First-principles data

Formula, Symmetry, Case, Theory, Remark, Result, experiment
Sr2CoTeO6, P21/c, -, r2SCAN+U, -, magnetic moment per atom 0.00 μB per atom, -
CaAl2Si2-type BaMg2As2, P-3m1, -, r2SCAN+rVV10, -, magnetic moment per atom 0.00 μB per atom, -
hexagonal KCa(CO3)F, P-6m2, -, DFT (r2SCAN), -, modulus of elasticity in shear 31 GPa; Young modulus 80 GPa, -
rhombohedral Rb2Sn2O3, R-3m, -, DD-r2SCANH with spin-orbit coupling, -, computed electronic band gap 2.25 eV, -
cubic As, I2_13, -, r2SCAN+rVV10, -, volume per atom 23.5 Å3/atom, "As (R-3m): volume 21.30 Å³/atom (4 K, diffraction)"
triclinic LaBi3Ni4O12, P1, -, hybrid DFT (HSE06), -, computed electronic band gap 0.46 eV, -
CuInSiTe4, I-4, -, r2SCAN+rVV10, -, E_f -0.22 eV/atom, -
hexagonal V2GeN(10-12) slab, P6_3/mmc, -, DFT (r2SCAN), -, electron work function 4.04 eV, -
pilsenite (Bi4Te3), R-3m, -, optB88-vdW, -, E_f -0.17 eV/atom, -
monoclinic PtIn, C2/m, -, DFT (r2SCAN), -, E_f -0.57 eV/atom, -
orthorhombic NiAuSn(0 1 1) slab, Pnma, spin polarisation off, DFT (r2SCAN), -, electron work function 4.65 eV, -
Ti3ZnC2, P63/mmc, -, DFT (r2SCAN), -, modulus of elasticity in shear 102 GPa; Young modulus 250 GPa, -
CoRu7, P-6m2, -, DFT (r2SCAN), -, modulus of elasticity in shear 175 GPa; Young modulus 442 GPa, -
orthorhombic Cs2PaSe3, Cmcm, -, DFT (r2SCAN), the magnetic order is undecided, magnetic moment per atom 0.00 μB per atom, -
KCl, -, -, DFT (r2SCAN), -, magnetic moment per atom 0.00 μB per atom, -
AlSiTe, R-3m, -, DFT (r2SCAN), -, density 3.61 g/cm3; ΔE vs. competing phases 1 meV per atom; E_coh per atom 3.82 eV/atom, -
low-temperature monoclinic BaBiO3, P21/c, -, DFT (r2SCAN), -, computed electronic band gap 0.31 eV, -
rhombohedral SrZn(CO3)2, R-3, -, DFT (r2SCAN), -, density 3.92 g/cm3; ΔE vs. competing phases 23 meV per atom; E_coh per atom 5.55 eV/atom, -
C15 CaPt2(1 1 1) slab, -, -, DFT (r2SCAN), -, γ_surf 1.40 J/m², -
chalcopyrite AgAlSe2, -, -, HSE06+D3, -, computed min. direct gap 2.44 eV; bandgap calculated with spin–orbit coupling (SOC) 2.40 eV; density 5.14 g/cm3; ΔE vs. competing phases -33 meV per atom, "band gap 2.55 eV, band gap 2.55 eV (chalcopyrite), density 5.07 g/cm³ (chalcopyrite, X-ray)"
ZnCrF5, C2/c, -, r2SCAN+U, -, bulk modulus K 64 GPa, -
monoclinic BaSnS2, P2_1/c, -, r2SCAN+rVV10, -, modulus of elasticity in shear 17 GPa; Young modulus 44 GPa, -
CrB-type SrSi, -, -, DFT (r2SCAN), -, modulus of elasticity in shear 34 GPa; Young modulus 81 GPa, -
Cu3Mo2O9, Pnma, (103) surface, DFT (r2SCAN), -, γ_surf 0.38 J/m², -